First-principles data

Compound	Symmetry	Theory	Result	experiment
LuGe	No. 62	r2SCAN	modulus of rigidity 65 GPa; Young modulus 157 GPa	-
PbGeF8	No. 12	r2SCAN	cell volume per atom 13.8 Å^3/atom	-
Li4HgNiO4	No. 166	r2SCAN	magnetic moment 0.00 μB per atom	-
hexagonal LaCl3	-	HSE06	calculated direct band gap 5.78 eV	band gap 7.0 eV
MgNi2O5	No. 2	r2SCAN+U	magnetic moment 0.00 μB per atom	-
Y12Ru2Cu2Ag3	No. 71	r2SCAN	formation energy from the elements -0.20 eV atom⁻¹	-
Ag2WTe4	No. 121	HSE06	calculated direct band gap 1.22 eV	-
LuScB8	No. 26	r2SCAN	formation energy from the elements -0.56 eV atom⁻¹	-
Tl2CuMnFeTe4	No. 93	r2SCAN+rVV10	formation energy from the elements -0.28 eV atom⁻¹	-
Pb2(SeO4)F2	No. 15	r2SCAN	cell volume per atom 15.2 Å^3/atom	-
Yb3AsN	No. 221	r2SCAN	bulk modulus K 74 GPa	-
Pd7Cd4As6	No. 229	r2SCAN	magnetic moment 0.00 μB per atom	-